Formula; Space group; experiment; Method; Result
CeSiBO5; P31; volume 11.32 Å³/atom (diffraction); r2SCAN+U; atomic volume 11 Å^3/atom
T2-MgAl2C2; -; -; DFT-r2SCAN; "density ρ 2.98 g cm⁻³; decomposition energy ΔEd (compound minus competing phases) -35 meV atom⁻¹; cohesive energy Ec 5.01 eV/atom"